First-principles data

With r2SCAN meta-GGA, we obtain for monoclinic barium lanthanum fluoride (BaLaF$_5$) (P2$_1$/c, #14) a heat of formation of -4.4 eV atom⁻¹.

With r2SCAN meta-GGA, we obtain for a (041)-oriented orthorhombic Sc-Fe compound Sc$_3$Fe surface (Cmcm, #63) an E$_{vac}$ − E$_F$ of 3.0 eV.

Calculations on alpha-cesium monoantimonide with r2SCAN meta-GGA yield a V/N of 48 Å^3/atom. Experimentally, it has a volume of 46.16 Å³/atom (diffraction).

With r2SCAN meta-GGA, we obtain for tetragonal Ti-Al compound Ti$_8$Al (I4/mmm, #139) a heat of formation of -0.1 eV atom⁻¹.

With r2SCAN meta-GGA, we obtain for orthorhombic CaGe$_2$O$_5$ a highest directional κ$_L$ at 300 K (r2SCAN) of 11.97 W/m·K.

Calculations on MgZn3S4 (P-43m) with HSE06 hybrid DFT yield a heat of formation of -1.1 eV atom⁻¹.

With r2SCAN meta-GGA, we obtain for a (10-10)-oriented hexagonal Nb$_5$Si$_3$B surface (P6$_3$/mcm, #193) an E$_{vac}$ − E$_F$ of 4.6 eV.

With r2SCAN meta-GGA, we obtain for chalcopyrite CuGaS2 (I-42d) a total magnetic moment per atom of 0.0 μB/atom.

With r2SCAN+rVV10, we obtain for the (100) surface of In5Bi3 (I4/mcm) a γ$_{surf}$ of 0.5 J/m^2.

With r2SCAN meta-GGA, we obtain for rhombohedral holmium iron oxide (Ho$_3$FeO$_6$) (R-3, #148) a phonon mean free path at 50% cumulative lattice thermal conductivity at 300 K (BTE, r2SCAN) of 98.5 nm and a relative weight of four-phonon processes in the scattering of heat-conducting phonons at 300 K (r2SCAN Boltzmann transport) of 3.2 %.

Calculations on skippenite (Bi$_2$TeSe$_2$) (R-3m, #166) with HSE06, on the structure from r2SCAN+rVV10, of the electrons alone, at long wavelengths yield a birefringence at the HSE06 level of 1.039 and a n (HSE06) of 4.233.

Calculations on monoclinic lithium titanium vanadium oxide (Li$_4$Ti$_5$V$_3$O$_{16}$) (Cm, #8) with r2SCAN+U yield a total magnetic moment per atom of 0.0 μB/atom.

Calculations on a (001)-oriented orthorhombic Fe-Pd compound Fe$_3$Pd$_{13}$ surface (Amm2, #38) with r2SCAN meta-GGA yield a γ$_{surf}$ of 1.8 J/m^2.

With perturbation theory (r2SCAN), we obtain for orthorhombic ZnInAsSe (Pmn2$_1$, #31) (temperature: 600, bands: hse06, carriers: holes, doping: 19) an ε$_∞$ used in AMSET of 9.0.

With r2SCAN+U, we obtain for Gd2Ni2O5 (P4/mmm) a heat of formation of -2.4 eV atom⁻¹.

Calculations on rhombohedral chromium molybdenum oxide (Cr$_3$MoO$_6$) (R3, #146) with derived from displacements and Berry phases for the dielectric response (r2SCAN+U) yield a mean wavenumber of the polar vibrational modes of 503 cm⁻¹.